First-principles data

1. trigonal Ga<sub>6</sub>P<sub>5</sub>As (P3m1, #156), +2.25% shear strain between [0001] and [1-100]: DFT-PBEsol (remark: doubtful) static dielectric constant 12.7
2. trigonal AlScCu<sub>2</sub>O<sub>4</sub> (P-3m1, #164): DFT-PBE static dielectric constant 11.7
3. GaAl5P6 (Pmm2): DFT-PBEsol static dielectric constant 10.9
4. wurtzite AlN (P6<sub>3</sub>mc, #186), +1% biaxial strain in the (0001) plane: r2SCAN+D4 static dielectric constant 8.3 [expt.: unstrained AlN (wurtzite, P63mc): static permittivity = 8.5 (300 K)]
5. orthorhombic InSc<sub>2</sub>N<sub>3</sub> (Immm, #71), -1.2% uniaxial strain along [100]: DFT-PBE static dielectric constant 48.7
6. scheelite ThGeO<sub>4</sub>, +1.5% biaxial strain in the (001) plane, other dimensions held: DFT-r2SCAN static dielectric constant 20.3
7. cubic ordered BaZr<sub>0.5</sub>Ti<sub>0.5</sub>O<sub>3</sub> (Fm-3m, #225): DFT-PBEsol static dielectric constant 106.0
8. orthorhombic ordered In<sub>0.5</sub>Ga<sub>0.5</sub>P (Pmn2<sub>1</sub>, #31), -0.75% biaxial strain in the (001) plane: DFT-PBE (remark: doubtful) static dielectric constant 13.9
9. c-BN, at 1.5 GPa: r2SCAN+D3(BJ) static dielectric constant 6.9 [expt.: BN (cubic, F-43m) at ambient pressure: static permittivity = 7.1 (300 K, IR reflectivity)]
10. orthorhombic TiO<sub>2</sub> (Pnma, #62), -4.5% biaxial strain in the (001) plane: DFT-PBEsol static dielectric constant 12.1 [expt.: unstrained TiO2 (tetragonal): static permittivity = 100 (at 1 MHz)]
11. cubic AlSb (F-43m, #216): PBE+D3(BJ) static dielectric constant 12.9 [expt.: static permittivity = 12.04]
12. hexagonal Sr<sub>2</sub>KAsBr<sub>2</sub> (P-6m2, #187): DFT-PBEsol (remark: doubtful) static dielectric constant 11.5